Calculated properties

Within HISS, Mg-site Co (Co_Mg) (site 2 of 2) in beta-MgMoO₄ (1 out of 8) is found to have a theoretical largest Eg near the Fermi energy of 5.401 eV, a theoretical gap between the highest occupied and lowest unoccupied levels of 5.401 eV, a net magnetic moment of the simulation cell (spin only) of 3 μB and a max. atomic spin moment ms of 2.721 μB. Measurements on MgMoO4 (C2/m) find an optical gap of 4.97 eV (the energy at which the edge's Urbach tails converge, from 100 to 500 K, by optical absorption, on a single crystal).
Within AM05, the (100) surface of MgVGe [P4/nmm] (3.8 Å film) (remark: doubtful: it includes the strain energy of another functional's geometry) is found to have a specific surface energy of 1.65 J m⁻².
Within OFR2, the barium hafnium zirconium oxide Ba₂HfZr₂O₈ [C2/m] is found to have a heat of formation of -3.42 eV/atom.
A neutral Pt-site vacancy (V_Pt) (site 5 of 7) in Pt-Al compound Pt₁₁Al₅ [P2/m] (supercell of 32 atoms, under platinum-rich conditions) was studied in mBEEF (remark: doubtful: it includes the strain energy of another functional's geometry), where its ΔEf equals 2.25 eV.
The (100) surface plane of magnesium ruthenium phosphide Mg₂Ru₂P [P4/mbm] (thickness t = 9.0 Å) was studied in r2SCAN+SOC, where its WF equals 3.55 eV.
Within r2SCAN, Sb-site Ga (Ga_Sb) in palladium platinum antimonide PdPt₂Sb₂ [R3̄m] (1 out of 14) is found to have a density of states within about 0.4 eV of the Fermi energy of 0.371 states/eV per atom.
MgZrN2 [Pnma] was studied in r2SCAN, where its V/N equals 13.3 Å³/atom.
Within r2SCAN, the palladium platinum nickel silicide PdPtNi₂Si₂ [P2₁/m] is found to have a density of states within about 0.4 eV of the Fermi energy of 0.184 states/eV per atom.
Within HSE06, a neutral In-on-La antisite defect (In_La) (next to 2 In and 10 La) in La-In compound La₇In [Fm3̄m] (supercell of 32 atoms, under lanthanum-rich conditions) (remark: doubtful: it includes the strain energy of another functional's geometry) is found to have a ΔEf of 0.23 eV.
Rb2KInF6 [I4/m] was studied in r2SCAN+rVV10, where its theoretical largest Eg near the Fermi energy equals 6.351 eV and its theoretical gap between the highest occupied and lowest unoccupied levels equals 6.351 eV.
Within r2SCAN, the zirconium titanium silicide Zr₂Ti₃Si₄ [P2₁/c] is found to have a density of states within about 0.4 eV of the Fermi energy of 0.583 states/eV per atom.
AgSbS₂ (010) [P2/c] (thickness t = 11.4 Å) was studied in MS1, where its ionization potential (IP) equals 4.60 eV.
Within r2SCAN, the (001) surface plane of Mg-V-Ru compound MgV₅Ru₆ [Immm] (thickness t = 6.3 Å) is found to have an average nearest-neighbor distance of 2.544 Å, a slab thickness between the outermost nuclei of 4.286 Å and a minimum interatomic distance of 2.507 Å.
Within r2SCAN+D3(BJ), the (010) surface plane of calcium yttrium zirconium nitride Ca₃YZr₂N₆ [C2/m] (thickness t = 5.0 Å) is found to have a specific surface energy of 2.71 J m⁻².
Bi-site Pb (Pb_Bi) (next to 1 Bi, 6 Ca and 1 Zn) in Ca-Zn-Bi compound Ca₂Zn₂Bi₃ [P1̄] (1 out of 12) was studied in LDA, where its density of states within about 0.4 eV of the Fermi energy equals 0.193 states/eV per atom.
Within r2SCAN, the (001) surface plane of Ti-Rh-Pt compound Ti₃Rh₂Pt₂ [C2/m] (thickness t = 18.8 Å) is found to have a specific surface energy of 2.04 J m⁻².